{"formula": "cubic CuS2", "sg": "Pa-3", "case": "starting from the Pa-3 structure", "xc": "PBE+D3(BJ)", "atomic volume [Å3/atom]": 15.7, "experiment": "volume 16.17 Å³/atom (diffraction)"}
{"formula": "rhombohedral ZnIn5", "sg": "R32", "case": "(0001) biaxial strain, ε = +1%", "xc": "r2SCAN", "out-of-plane strain ε⊥ for the (0001) orientation [%]": -0.853}
{"formula": "rhombohedral Y2Sc2BN5", "sg": "R3m", "xc": "PBEsol", "atomic volume [Å3/atom]": 11.2}
{"formula": "orthorhombic Hf3NbO8", "sg": "Pmm2", "xc": "PBE", "remark": "doubtful", "electronic density of states near the Fermi level (within about 0.4 eV) [states/eV per atom]": 0.311}
{"formula": "trigonal Au3Cu3Sn5In", "sg": "P3m1", "xc": "MACE-MPA-0 (machine-learned potential)", "C44 [GPa]": 22.08, "Voigt-Reuss-Hill Poisson ratio ν_VRH": 0.383, "polycrystalline longitudinal elastic wave velocity vl [km/s]": 3.116, "transverse elastic wave velocity in the polycrystal [km/s]": 1.355, "Debye temperature (elastic) [K]": 163.6}
{"formula": "rhombohedral ordered YTe0.5Se0.5", "sg": "R-3m", "xc": "optB88-vdW", "remark": "doubtful", "mean magnitude of the group velocity on the Fermi surface [10⁵ m/s]": 4.380}
{"formula": "trigonal InGaAsSb", "sg": "P3m1", "xc": "PBEsol", "remark": "without LO-TO splitting", "maximum zone-center phonon frequency (no LO-TO splitting) [cm⁻¹]": 238}
{"formula": "Al4PAs2Sb", "sg": "Pmm2", "case": "+2% biaxial strain in the (001) plane", "xc": "GFN1-xTB (tight binding)", "atomic volume [Å3/atom]": 22.6}
{"formula": "rhombohedral Pr2TiAlO6", "sg": "R-3", "case": "+1% uniaxial deformation along [0001]", "xc": "PBE", "maximum atom-resolved spin moment [μB]": 2.137}
{"formula": "orthorhombic HfZr2N3", "sg": "Cmmm", "xc": "PBEsol", "atomic volume [Å3/atom]": 11.6}
{"formula": "InAl3As4", "sg": "P-4m2", "xc": "PBE", "lowest q = 0 optical phonon frequency ν_opt (minus sign if imaginary) [cm⁻¹]": 56.78}
{"formula": "trigonal Sc2InAlN4", "sg": "P3m1", "xc": "LDA", "effective mass of electrons [m0]": 0.27}
{"formula": "NbWSSe3", "sg": "P3m1", "case": "+0.5% biaxial strain in the (0001) plane", "xc": "r2SCAN+rVV10", "calculated bandgap [eV]": 0.00}
{"formula": "orthorhombic Ta2TiAl9", "sg": "Fmmm", "xc": "PBE", "mass density [g/cc]": 5.653, "average nearest-neighbour interatomic distance [Å]": 2.715, "a-axis length [Å]": 5.451, "lattice parameter b [Å]": 8.604, "lattice parameter c [Å]": 16.35, "mean distance d_avg of the 12 nearest atoms from the Ti site [Å]": 2.828}
{"formula": "elpasolite Cs2NaBiF6", "sg": "Fm-3m", "xc": "LDA", "isotropic shear modulus μ (Hill approximation) [GPa]": 22.99, "VRH Young's modulus [GPa]": 59.42, "C11 [GPa]": 94.03, "C12 [GPa]": 24.53, "C44 [GPa]": 17.33}
{"formula": "Ca6PBiCl6", "sg": "P4/mmm", "xc": "PBE", "C13 [GPa]": 11.89, "C33 [GPa]": 78.72, "C44 [GPa]": 17.08, "Voigt-Reuss-Hill Poisson ratio ν_VRH": 0.231, "polycrystalline longitudinal elastic wave velocity vl [km/s]": 4.773, "transverse elastic wave velocity in the polycrystal [km/s]": 2.825}
{"formula": "rhombohedral ZnSnS2", "sg": "R-3m", "xc": "PBEsol", "enthalpy of formation [eV per atom]": -0.45}
{"formula": "orthorhombic CdZn5O6", "sg": "Pmm2", "case": "(001) biaxial strain, ε = +0.8%", "xc": "PBEsol", "calculated bandgap [eV]": 0.43}
{"formula": "γ-GaSe", "sg": "R3m", "xc": "PET-MAD-S 1.6+D3(BJ) (machine-learned potential)", "atomic volume [Å3/atom]": 24.4, "experiment": "GaSe (P63/mmc): volume 24.24 Å³/atom (diffraction)"}
{"formula": "hexagonal MnZn3", "sg": "P63/mmc", "xc": "PBE", "electronic density of states near the Fermi level (within about 0.2 eV) [states/eV per atom]": 0.431, "spin polarisation of the electronic states near the Fermi level [%]": -23.18, "maximum atom-resolved spin moment [μB]": 3.246, "experiment": "MnZn3 (α): ordered moment 2.5 μB (for Mn, neutron diffraction)"}
{"formula": "orthorhombic ordered Hf0.25Ti0.75Si", "sg": "Pmmm", "case": "(010) biaxial strain, ε = +4.5%", "xc": "RPBE", "remark": "doubtful: the k-mesh, or the interpolation on it, may be too coarse", "electronic density of states near the Fermi level (within about 0.2 eV) [states/eV per atom]": 0.521}
{"formula": "GaN", "xc": "LDA", "static dielectric constant ε0": 9.9, "experiment": "static permittivity 8.9 (wurtzite)"}
{"formula": "AuHO2", "case": "ultrathin sheet", "xc": "r2SCAN+D3(BJ)", "calculated lowest direct bandgap [eV]": 2.260}
{"formula": "rhombohedral Mg2TiSiO6", "sg": "R3", "xc": "SevenNet-0+D3(BJ) (machine-learned potential)", "remark": "without LO-TO splitting", "maximum zone-center phonon frequency (no LO-TO splitting) [cm⁻¹]": 733}
{"formula": "β-K2SO4-type Ba2SiO4", "xc": "PBEsol", "atomic volume [Å3/atom]": 15.6, "experiment": "volume 15.84 Å³/atom (diffraction)"}
{"formula": "orthorhombic Cu2HgSiTe4", "sg": "Ama2", "xc": "r2SCAN+D3(BJ)", "effective mass of electrons [m0]": 0.07}
{"formula": "orthorhombic ordered Sn0.125Si0.875", "sg": "Amm2", "xc": "GW (G0W0@PBEsol)", "calculated bandgap [eV]": 0.63}
{"formula": "tetragonal SrSnTi2Se6", "sg": "P4/mmm", "xc": "PBE", "enthalpy of formation [eV per atom]": -0.89}
{"formula": "tetragonal Ag2Li4BiSb", "sg": "P4/nmm", "case": "-0.5% uniaxial deformation along [100]", "xc": "PBEsol", "atomic volume [Å3/atom]": 17.7}
{"formula": "cubic LiTi2Se4", "sg": "Fd-3m", "xc": "TPSS", "remark": "doubtful", "electronic density of states near the Fermi level (within about 0.4 eV) [states/eV per atom]": 0.539}
{"formula": "brownmillerite Ba2In2O5", "case": "uniaxially strained by -2.25% along [100], zero transverse strain", "xc": "PBE", "calculated lowest direct bandgap [eV]": 1.192, "experiment": "Ba2In2O5 (Ima2): optical gap 2.94 eV (at an unstated temperature, by diffuse reflectance spectroscopy, on a polycrystal)"}
{"formula": "orthorhombic TiVSi4", "sg": "Amm2", "case": "(001) biaxial strain, ε = +2.4%", "xc": "PBEsol", "longest Ti bond length in the first coordination shell [Å]": 2.767, "out-of-plane strain ε⊥ for the (001) orientation [%]": -1.709}